trigonal ZrP2O6F2 [P-3m1, #164], +2% equibiaxial strain in (0001) | HSE06+D3(BJ) | volume: 13.7 Å³ per atom
HfAuIn [Cmcm] | rSCAN (remark: doubtful: it includes the strain energy of another functional's geometry) | energy relative to the F-43m structure: 114.6 meV/atom
hcp Hf, -0.5% equibiaxial strain in (10-10) | optB88-vdW | volume: 22.0 Å³ per atom; vs experimental value: unstrained Hf (P63/mmc): volume = 22.35 Å³/atom (diffraction)
trigonal FrLi3S2 (francium lithium sulfide) [P-3m1, #164], +1% equibiaxial strain in (10-10) | r2SCAN+D4+SOC | energy relative to the unstrained cell: 0.249 meV/atom | mean in-plane stress, positive in tension: 0.119 GPa
orthorhombic Bi2SO6 [Ccce, #68] | evGW@r2SCAN | theoretical band gap: 4.03 eV
tetragonal W3TaGeSi7 [P4mm, #99] | rVV10 | volume: 14.4 Å³ per atom
monoclinic Ba2CuNiO4 (barium copper nickel oxide) [C2/m, #12], -3% equibiaxial strain in (001) | HSE06 | lattice constant a: 8.895 Å | lattice constant b: 5.655 Å | lattice constant c: 4.878 Å | density: 6.238 g/cm³ | mean distance to the nearest neighbour: 2.065 Å | shortest distance from Cu to its first shell of neighbours: 1.944 Å
ZnVO3 [Cmcm] | PBEsol | volume: 13.8 Å³ per atom